Calculated properties

AsBrCaV in Pmm2, #25 was studied in PET-OMat-S (machine-learned potential) (remark: without LO-TO splitting), where its highest optical phonon frequency at Γ equals 237 1/cm.
Within PBEsol, smithsonite (ZnCO3) in R-3c (+2.25% biaxial strain in the (0001) plane, other dimensions held) is found to have an effective mass of electrons of 0.64 m_e.
C3Cd2Sn2 in R3m, #160 was studied in PBEsol, where its volume per atom equals 16.6 Å^3/atom.
AuMnRhSn in F-43m, #216 (at 15 GPa) was studied in PBEsol, where its total magnetic moment per atom equals 0.97 μB per atom.
O6SnSr2Ti in Fm-3m, #225 (+2% biaxial strain in the (001) plane) was studied in PET-MAD-S 1.6 (machine-learned potential), where its energy relative to the unstrained structure equals 10.68 meV atom⁻¹ and its mean in-plane stress (negative in compression) equals 6.518 GPa.
magnesium germanium nitride in R3m, #160 was studied in BLYP, where its volume per atom equals 13.0 Å^3/atom.
germanium dihydride in P212121, #19 was studied in r2SCAN+rVV10, where its ΔHf equals 0.38 eV per atom.
La2LuAlO6 in Cm was studied in HSE06@PBE, where its theoretical VBM–CBM gap equals 4.80 eV.
C3HfTa2 in I4/mmm, #139 was studied in MACE-MPA-0 (machine-learned potential), where its elastic tensor component C44 equals 206.8 GPa, its Poisson's ratio (Voigt–Reuss–Hill average) equals 0.225, its longitudinal wave speed cL in a polycrystal equals 6.872 km s⁻¹, its polycrystalline transverse sound velocity equals 4.093 km s⁻¹ and its θD^el equals 596.4 K.
A 2D sheet of NbSe4W was studied in WC, where its theoretical VBM–CBM gap equals 0.00 eV.
Within PBEsol, Fe3Mn in P4/mmm, #123 (remark: doubtful) is found to have an energy difference ΔE with respect to the Cmmm phase of 4.52 meV atom⁻¹.
ordered CdS0.5Se0.5 in I212121, #24 was studied in LDA, where its reciprocal of the direction-averaged inverse hole effective mass equals 0.149 m_e.
La2O3 in R-3c was studied in PBE, where its ΔHf equals -3.37 eV per atom. When La2O3 (P-3m1) is measured, the formation enthalpy is -430.5 kcal/mol (298 K).
Within PBEsol, CHf2N2Ti in I4mm, #107 (-0.5% biaxial strain in the (001) plane) is found to have a unit-cell edge length a of 3.138 Å, a cell parameter along the c axis of 13.35 Å, a mass density of 11.24 g cm⁻³, a mean nearest-neighbour distance of 2.172 Å, a d_min(Hf–first shell) of 2.176 Å and a longest Hf bond length in the first coordination shell of 2.355 Å.
Within PBEsol, nickel monoaluminide in Pnma, #62 is found to have a ΔHf of -0.58 eV per atom. In experiments on NiAl (Pm-3m), the formation enthalpy is -118 kJ/mol (ordered).
GaInNSb in R3m, #160 (+2.4% biaxial strain in the (10-10) plane) was studied in PBE+D3(BJ) (remark: doubtful), where its mean Fermi speed equals 4.603 10⁵ m/s.
Within LDA, LaNaO4V in I4mm, #107 (spins ferromagnetic) (remark: doubtful) is found to have a DOS near EF (about ±0.4 eV) of 0.389 states/eV per atom and a spin polarisation near the Fermi level of 61.36 %.
Within PW91, CoIr2RuSi8 in P2/m, #10 (+3% uniaxial strain along [010]) is found to have a DOS near EF (about ±0.4 eV) of 0.445 states/eV per atom.
Within r2SCAN+D3(BJ), CuSe2O5 in C2/c (-0.75% biaxial strain in the (010) plane) (remark: not the ground state) is found to have a unit-cell edge length a of 12.17 Å, a unit-cell parameter b of 4.938 Å, a cell parameter along the c axis of 7.736 Å, a mass density of 4.661 g cm⁻³, a mean nearest-neighbour distance of 1.733 Å and a d_min(Se–first shell) of 1.677 Å. Measurements on CuSe2O5 (monoclinic, C2/c) find a = 12.3 Å (single crystal, 6 K, single-crystal neutron diffraction, on the paper's own axes).
Within PBE, As3Ga2In4Sb3 in Cm, #8 is found to have a mean bond length between the Sb site and its 4 nearest neighbours of 2.804 Å.
Within r2SCAN, C2Na2Pd in P-3m1, #164 (at 10 GPa) is found to have a unit-cell edge length a of 4.070 Å, a cell parameter along the c axis of 5.183 Å, a mass density of 3.941 g cm⁻³, a mean nearest-neighbour distance of 1.852 Å, a d_min(Na–first shell) of 2.396 Å and a longest Na bond length in the first coordination shell of 2.396 Å. Experiment gives C2Na2Pd (P-3m1) at ambient pressure a = 4.464 Å (powder diffraction).
Within PBEsol, Si2TaTi in R-3m, #166 (-1% biaxial strain in the (0001) plane) is found to have a unit-cell edge length a of 3.536 Å, a cell parameter along the c axis of 18.00 Å, a mass density of 7.286 g cm⁻³, a mean nearest-neighbour distance of 2.522 Å, a d_min(Ti–first shell) of 2.511 Å and a longest Ti bond length in the first coordination shell of 2.511 Å.
Within PBE0, FeH6MgSr in F-43m, #216 is found to have a theoretical minimum direct band gap of 4.492 eV.
As5In6N in P3m1, #156 was studied in GFN1-xTB (tight binding), where its volume per atom equals 25.8 Å^3/atom.